First-principles data

Task: estimate the MACE-MPA-0 (machine-learned potential) result for PdCu2Te6 in P-31m (+0.5% biaxial strain in the (0001) plane).
Answer: volume per atom 24.4 Å³/atom

Task: estimate the PET-OMat-S (machine-learned potential) result for triclinic Bi1 Cu1 S1 in No. 1.
Answer: E_form -0.11 eV/atom

Task: estimate the GGA-PBEsol result for monoclinic C4H14Br2CoN2O6 in No. 14 (using the C4H14Cl2CoN2O6 cell parameters).
Answer: average distance from each atom to its closest neighbor 1.180 Å and ⟨dNN⟩ (Br site, 5-fold coordination) 2.402 Å

Task: estimate the r²SCAN result for cubic Pd4 Sn1 U1 in No. 216.
Answer: theoretical energy band gap 0.00 eV

Task: estimate the HSE result for trigonal Mg1 Pb1 Te4 Zn2 in No. 156.
Answer: optical reflectivity at a wavelength of 589 nm 28.26 %, RI at 589 nm 3.263, extinction coefficient at 589 nm 0.144, RI at 193 nm 1.755 and extinction coefficient at 193 nm 2.010

Task: estimate the TM result for rhombohedral potassium cyanide in No. 160 (10 GPa).
Answer: hole eff. mass (directional harmonic avg.) 3.196 m_e

Task: estimate the r²SCAN result for trigonal Cd2 Hg1 Mg1 S4 in No. 156 (using the MgCd2HgSe4 cell parameters).
Answer: bulk elastic modulus 32 GPa

Q: What does HSE06+D3(BJ) give for W2Re2S7Te in Pm?
A: The E_form is -0.61 eV/atom.

Q: What does MACE-MPA-0 (machine-learned potential) give for Pb3TaTi2O9 in P-3m1?
A: The polycrystalline shear modulus in the Voigt-Reuss-Hill approximation is 73.15 GPa, the Young's modulus (Voigt–Reuss–Hill average) is 190.3 GPa, the C11 is 260.3 GPa, the C12 is 110.3 GPa, the C13 is 106.7 GPa and the C33 is 267.4 GPa.

Task: estimate the GGA-PBEsol result for monoclinic Eu2 Pt6 Si1 in No. 12.
Answer: net magnetization 1.47 μB/atom

Task: estimate the HSE result for TiNi2In in P4/mmm.
Answer: E_form -0.39 eV/atom
Experimentally, TiNi2In (Fm-3m) has a formation enthalpy of -0.295 eV per atom (by high-temperature direct reaction calorimetry).

Task: estimate the GGA-PBEsol result for Mn3Co4Ga in I4/mmm.
Answer: DOS within ~0.4 eV of EF 0.728 states/eV per atom, spin polarization P close to the Fermi level 64.00 %, highest spin moment of any atom 2.691 Bohr magnetons and configurational energy (P4/mmm ordering taken as zero) 13.65 meV/atom

Task: estimate the GGA-PBEsol result for monoclinic Ca2 O8 Ru3 in No. 12.
Answer: E_form -1.68 eV/atom

Q: What does GGA-PBEsol give for orthorhombic Co1 O3 Pt1 in No. 65?
A: The E_form is -0.72 eV/atom.

Task: estimate the GGA-PBEsol result for Ti4CuAl in P4/mmm (+0.75% biaxial strain in the (110) plane).
Answer: DOS within ~0.2 eV of EF 0.949 states/eV per atom, strain energy Es 0.736 meV/atom and mean in-plane normal stress in the tension-positive convention 1.131 GPa

Task: estimate the SevenNet-0 (machine-learned potential) result for orthorhombic Ag1 Cu2 Pt1 in No. 25.
Answer: lowest zone-center optical phonon frequency (negative if imaginary) 49.72 cm^-1